formula	space group	method	remark	volume per atom [Å^3/atom]	experimental value
Y3Au2	P4/mbm	MACE-MPA-0 (machine-learned potential)	-	26	volume = 25.38 Å³/atom (293 K, diffraction)
Al2AsP	P-4m2	vdW-DF-C09	-	22	-
Al4As3Sb	Cm	PET-OMat-S (machine-learned potential)	-	25	-
Mg3Zn2CdTe6	Cm	GGA-PBEsol	-	32	-
Ga3AsPN	P21	PET-OMat-S (machine-learned potential)	-	18	-
Sc3BSn	Pm-3m	PET-OMat-S (machine-learned potential)	-	20	volume = 19.10 Å³/atom (diffraction)
RuRh	R-3m	GGA-PBE	-	14	-
In2AlGaAs3Sb	Pmm2	r²SCAN	-	27	-
wurtzite beryllium telluride	-	GGA-PBE	-	23	-
LaIr3	R-3m	rev-vdW-DF2	-	19	-
Co3NiSi4	P21	GGA-PBE	-	11	-
LaAl2GaO6	R3	MACE-MPA-0 (machine-learned potential)	-	11	-
fcc nickel	-	GGA-PBEsol	-	10	volume = 10.94 Å³/atom (293 K, diffraction)
zincblende aluminum monophosphide	F-43m	PET-MAD-S 1.6+D3(BJ) (machine-learned potential)	-	20	-
RuCo2	P-3m1	SevenNet-l3i5 (machine-learned potential)	not the ground state	12	-
CaMgO4	P21/c	r²SCAN	-	11	-